Calculated properties

| Compound | Space group | System | Theory | Remark | Result | measured |
|---|---|---|---|---|---|---|
| Bi4MgO9 | P2/c | - | HSE06 | - | theoretical band gap E_g 2.6 eV | - |
| triclinic O8Sb3Ta | P-1 | - | r2SCAN | - | total magnetic moment per atom 0.0 Bohr magnetons per atom | - |
| double perovskite Cs2F6NaSc | - | - | r2SCAN | - | total magnetic moment per atom 0.0 Bohr magnetons per atom | - |
| K2SO3 | P-3m1 | (0001) surface | r²SCAN+rVV10 | - | ionisation energy 3.6 eV | - |
| gamma′-gallium selenide | - | - | HSE06+D3 | - | enthalpy of formation -0.7 eV atom⁻¹ | GaSe (phase not stated): formation enthalpy = -38 kcal/mol, or -0.824 eV/atom (298 K) |
| monoclinic Ca3Ga3Li | C2/m | (20-1) facet | r2SCAN | - | specific surface energy 0.6 J/m2 | - |
| monoclinic InSr3Zn | P21/m | (001) facet | r2SCAN | - | specific surface energy 0.3 J/m2 | - |
| monoclinic Te5Tl7 | C2/m | - | r2SCAN | - | total magnetic moment per atom 0.0 Bohr magnetons per atom | - |
| Li2MgZrO4 | I-4m2 | - | G₀W₀@r²SCAN, with spin-orbit coupling where it matters, at 300 K | - | p-type DOS effective mass m_d* at the G₀W₀ level 3.39 m_0 | - |
| tetragonal GeIn4S3 | I4/mmm | - | r2SCAN | - | root-mean-square band velocity at E_F 9.22 10⁵ m/s | - |
| orthorhombic As2Ba2Cd | Cmc21 | - | r²SCAN+rVV10 | - | r2SCAN Boltzmann-transport lattice thermal conductivity κ_l along the best-conducting direction at 300 K 2.12 W/mK | - |
| rhombohedral gallium(III) sulfide (Ga2S3) | R-3m | - | HSE06+D3 | - | theoretical band gap E_g 0.9 eV | Ga2S3 (monoclinic, Cc): band gap = 3.05 eV (single crystal, 300 K, thermoreflectance) |
| hexagonal AlSc3 | P63/mmc | - | r2SCAN | - | atomic volume 22 Å³/atom | - |
| orthorhombic Bi2O5Ti | Cmc21 | - | HSEsol | - | enthalpy of formation -2.0 eV atom⁻¹ | - |
| cubic IrNa2Sr6 | Fm-3m | - | r²SCAN+rVV10 | - | shear modulus G 7 GPa; E 18 GPa | - |
| NiSi2 | Fm-3m | - | r2SCAN | - | B_0 162 GPa | - |
| TiSn2O4 | P42/mbc | - | r²SCAN0 | without LO-TO splitting | highest-frequency Γ mode without LO–TO splitting 692 cm⁻¹ | - |
| orthorhombic Se4SnZr | Imm2 | - | r²SCAN+rVV10 | - | B_0 29 GPa | - |
| YSb3Se6 | P21/m | - | r²SCAN+rVV10 | - | shear modulus G 12 GPa; E 32 GPa | - |
| monoclinic Bi5O2S5 | C2/m | - | r2SCAN | - | energy width of the hyperbolic regime 0.00 eV; C* 5; lightness L* 69.3; a* -1; b* component in CIE L*a*b* color space -5; smallest principal plasma frequency ħω_p 1.48 eV | - |
| Nd2Pd3Pb5 | Cmc21 | - | r2SCAN | - | enthalpy of formation -0.6 eV atom⁻¹ | - |
| rhombohedral AlBiCdTe | R3m | - | phonons at Γ and the response to a field (r²SCAN+rVV10) | - | static permittivity entered in the AMSET transport calculation 13.9; effective polar phonon energy 23 meV | - |
| rhombohedral calcium stannate (CaSnO3) | R-3 | - | a model fitted to full electron-phonon transport (PBEsol, on bands fitted to HSE06's) | - | peak directionally averaged thermoelectric power factor for holes, predicted by a model fit to full matrix elements 10 μW/(cm K²) | - |
| Ge4Sb2Te7 | R-3m | - | r²SCAN+D4 | - | total magnetic moment per atom 0.0 Bohr magnetons per atom | - |